{"compound": "ilmenite-type ZnSnO3", "space_group": "R-3", "system": "+1.5% biaxial strain in the (0001) plane", "method": "DFT-PBEsol", "unit cell dimension a [Å]": 5.395, "cell parameter along the c axis [Å]": 13.85, "density ρ [g/cm3]": 6.624, "mean nearest-neighbour distance [Å]": 2.046, "minimum distance from Sn to its nearest neighbors [Å]": 2.064, "first-shell Sn bond distance (max.) [Å]": 2.136, "experiment": "unstrained ZnSnO3 (R-3): a = 5.284, c = 14.091 Å (powder, X-ray diffraction)"}
{"compound": "MgZn5O6", "space_group": "P3m1", "system": "-1% uniaxial strain along [1-100]", "method": "DFT-r2SCAN", "unit cell dimension a [Å]": 3.226, "cell parameter along the c axis [Å]": 15.64, "density ρ [g/cm3]": 5.230, "mean nearest-neighbour distance [Å]": 1.971, "minimum distance from O to its nearest neighbors [Å]": 1.957, "first-shell O bond distance (max.) [Å]": 1.985}
{"compound": "Au10CdSn", "space_group": "C2", "system": "-1.5% biaxial strain in the (001) plane", "method": "DFT-PBEsol", "unit cell dimension a [Å]": 9.849, "lattice constant b [Å]": 5.068, "cell parameter along the c axis [Å]": 8.825, "density ρ [g/cm3]": 17.24, "mean nearest-neighbour distance [Å]": 2.875, "minimum distance from Cd to its nearest neighbors [Å]": 2.878}
{"compound": "Mg4SeTe3", "space_group": "Cm", "system": "(001) plane strained biaxially by +3%", "method": "DFT-PBE", "unit cell dimension a [Å]": 17.11, "lattice constant b [Å]": 4.654, "cell parameter along the c axis [Å]": 7.675, "density ρ [g/cm3]": 3.502, "mean nearest-neighbour distance [Å]": 2.729, "minimum distance from Se to its nearest neighbors [Å]": 2.651}